DFT results

orthorhombic GeSnSbCl [Amm2] | TPSS | density of states within about 0.2 eV of the Fermi level: 0.444 states/eV per atom | mean Fermi velocity: 6.476 10⁵ m/s
orthorhombic Ni<sub>2</sub>InBi [Pmn2<sub>1</sub>], +4.5% equibiaxial strain in (010) | revTPSS | density of states within about 0.2 eV of the Fermi level: 0.543 states/eV per atom | energy relative to the unstrained cell: 22.35 meV/atom | mean in-plane stress, positive in tension: 4.725 GPa
tetragonal NdTiO<sub>2</sub>S [P4/mmm] | DFT (PBE) | density of states within about 0.2 eV of the Fermi level: 0.924 states/eV per atom | spin polarisation near the Fermi level: 72.99 % | largest spin moment on one atom: 3.234 μB
WMo<sub>3</sub>Se<sub>12</sub>, freestanding sheet | DFT (PBE) | density of states within about 0.2 eV of the Fermi level: 0.405 states/eV per atom
L12 Fe3Pt [Pm-3m] | DFT (PBE) | density of states within about 0.2 eV of the Fermi level: 1.036 states/eV per atom | mean Fermi velocity: 2.954 10⁵ m/s | spin polarisation near the Fermi level: -72.47 % | largest spin moment on one atom: 2.739 μB; vs experiment: ordered moment = 2.7 μB (for Fe)
cubic Cr<sub>3</sub>AlN [Pm-3m], with the lattice vectors of Cr<sub>3</sub>GaN | DFT (PBEsol) | density of states within about 0.2 eV of the Fermi level: 1.069 states/eV per atom | shear modulus (Hill average): 119.3 GPa | Young's modulus (Hill average): 310.8 GPa | elastic constant C11: 507.4 GPa | elastic constant C12: 139.9 GPa | elastic constant C44: 88.72 GPa
tetragonal Zn<sub>4</sub>ZrP<sub>2</sub>As<sub>2</sub> [P4/mmm] | DFT (PBE) | density of states within about 0.2 eV of the Fermi level: 0.173 states/eV per atom
orthorhombic Mo<sub>2</sub>Re [Fmmm], +2% equibiaxial strain in (001) | DFT (PBE) | density of states within about 0.2 eV of the Fermi level: 0.883 states/eV per atom | mean Fermi velocity: 6.539 10⁵ m/s